compound, symmetry, lab value, functional, remark, calculated band gap [eV]
HgSi₂O₅, C2, -, DD-r²SCANH with spin-orbit coupling, -, 7.5
2H-NbS2, P63/mmc, "band gap = 0 eV (a metal, no gap)", hybrid DFT (HSE06), -, 0.0
ThVB4, Cmmm, -, DFT (r2SCAN), -, 0.0
cubic barium bismuthate, Fm3̄m, -, r²SCANh, -, 0.6
ZnHfO₃, R3̄, -, hybrid DFT (HSE06), -, 5.7
Ca3AsCl3, Pm-3m, -, DD-RSH-CAM with spin-orbit coupling, -, 3.6
kyanite (Al₂SiO₅), -, "band gap = 9.4 eV (kyanite, 300 K, normal-incidence specular reflectance)", r²SCAN0, -, 9.3
rock-salt holmium nitride, -, "HoN (Fm-3m): smallest direct gap = 1.48 eV (film, optical spectroscopy)", hybrid DFT (HSE06), 4f levels left out, 0.9
AgBeAlTe₃, Cc, -, hybrid DFT (HSE06), -, 2.5
Cs₂GeI₄, Fmm2, -, DD-r²SCANH with spin-orbit coupling, -, 1.6
BaIn₂Te₄, Cccm, -, HSEsol, -, 1.7
AuGaBr₄, C222₁, -, hybrid DFT (HSE06), -, 3.7